DFT results

crystal	space group	case	experiment	functional	remark	result
β-silicon nitride(0001) slab	P63/m	7.3 Å film	-	HSE06@PBE	-	ionization potential 6.68 eV
molybdenum diphosphide	C2/m	-	-	DFT-PBEsol	-	enthalpy of formation -0.61 eV atom⁻¹
Y2Sc2InN5(100) slab	C2/m	19.2 Å film	-	DFT-PBE	-	surface energy per unit area 2.59 J/m2
AgCd(110) slab	Pm-3m	9.4 Å film	-	DFT-PBEsol	-	avg. NN distance r_NN 2.880 Å; height difference between the highest and lowest nuclei in the film 7.476 Å; minimum atomic pair distance r_min 2.872 Å
In	I4/mmm	(100) surface, 5.0 Å film	In (I4/mmm): mean surface energy = 0.674 J/m² (high temperature, near melting point)	DFT-PBEsol	-	surface energy per unit area 0.55 J/m2
TaVO5(010) slab	P21/m	7.4 Å film	-	DFT (r2SCAN)	-	surface energy per unit area 0.64 J/m2
AuBiTe4(100) slab	P2/m	5.9 Å film	-	DFT-PBE	doubtful: it includes the strain energy of another functional's geometry	surface energy per unit area 0.29 J/m2
inverse perovskite Sr3PbO	-	neutral Va_{Pb}, 40-atom cell	-	optB88-vdW	-	calculated HOMO-LUMO gap 0.000 eV
zinc aluminate spinel	-	Mg_{Zn}, 1 in 4	-	DFT-PBE	doubtful: it includes the strain energy of another functional's geometry	substitutional energy -2.55 eV
wurtzite MgTe	P63mc	(10-10) surface, 4.0 Å film	bulk MgTe (β, wurtzite, P63mc): band gap = 3.49 eV (direct)	DFT-PBE	-	calculated band gap 2.84 eV
Y2Zn17	R-3m	-	formation enthalpy = -533 kJ/mol (298 K, Zn vapour pressure)	DFT-PBEsol	-	enthalpy of formation -0.26 eV atom⁻¹
carbon(110) slab	Fd-3m	11.4 Å film, hydrogen-capped	-	RPBE	-	surface formation energy with respect to the bulk and H2 molecules -0.731 J/m2
CdHg2Zn2Te5(010) slab	Cm	6.6 Å film	-	DFT (LDA)	-	electron affinity (EA) 4.01 eV
rhombohedral barium titanate	R3m	F_{O}, 1 in 21	-	DFT (r2SCAN)	-	lattice parameter a 5.680 Å; lattice parameter c 6.941 Å; average bond length at the dopant site (2 nearest neighbors) 2.211 Å; relative change in volume per atom -1.215 %
Ga2GeTe	R3m	(11-20) surface, 6.2 Å film	-	DFT (LDA)	-	work function φ 4.93 eV
Mg3ZnO4	P-43m	-	-	PET-OMat-S (machine-learned potential)	-	bulk elastic modulus 117 GPa
MnCoPb(11-20) slab	P63/mmc	4.5 Å film	-	DFT-PBE	-	avg. NN distance r_NN 2.546 Å; height difference between the highest and lowest nuclei in the film 3.652 Å; minimum atomic pair distance r_min 2.500 Å
wurtzite cadmium sulfide(10-10) slab	-	14.6 Å film	-	DFT-PBEsol	doubtful: it includes the strain energy of another functional's geometry	surface energy per unit area 0.38 J/m2
Sb4SSeTe4	Cm	-	-	DFT (LDA)	doubtful: the gap is so narrow that the bands may be inverted	hole effective mass m_h* harmonically averaged over directions 0.148 m_0
ZnGeCSe	I212121	Li_{Zn}, 12.5% Li	-	DFT-PBE	doubtful	net spin magnetic moment per cell 0.000 μB; maximum local spin moment 0.000 μB
CrB-type zirconium monosilicide(001) slab	-	9.4 Å film	-	DFT-PBE	doubtful: it includes the strain energy of another functional's geometry	surface energy per unit area 1.80 J/m2
TaTiGe2Si2	F222	-	-	DFT-PBEsol	-	volume 14.8 Å³/atom
Ti2NbTa2C5	R3m	P_{C} (site 3 of 5), 5% P	-	DFT (r2SCAN)	-	density of states within about 0.4 eV of the Fermi energy 0.296 states/eV per atom
BiBr3	C2/m	-	-	GLLB-SC	-	hole effective mass m_h* harmonically averaged over directions 2.591 m_0
tetragonal magnesium hydride(100) slab	-	9.0 Å film	-	DFT-PBE	-	surface energy per unit area 0.55 J/m2
In2SeS	P63mc	N substituting for S, 1 in 8	-	hybrid DFT (HSE06)	-	calculated HOMO-LUMO gap 0.601 eV; net spin magnetic moment per cell 1 μB; maximum local spin moment 0.506 μB
ε-dititanium nitride	-	-	-	DFT (LDA)	-	calculated band gap 0.00 eV
WGeSi(100) slab	C2/m	4.0 Å film	-	DFT-PBEsol	-	density of states within about 0.2 eV of the Fermi energy 0.985 states/eV per atom
La3Mg	Pm-3m	(111) surface, 5.8 Å film	-	DFT-PBE	doubtful: it includes the strain energy of another functional's geometry	surface energy per unit area 0.72 J/m2
manganese(II) oxide	R-3m	neutral Va_{O}, 28-atom cell, Mn-rich	-	DFT-PBE	-	formation energy E_f 1.43 eV
InGa2PAs2(100) slab	I-4m2	8.1 Å film	-	HSE06@PBE	-	ionization potential 5.26 eV
silver copper sulfide	Cmcm	-	-	revPBE+D3(BJ)	doubtful: it includes the strain energy of another functional's geometry	enthalpy of formation -0.08 eV atom⁻¹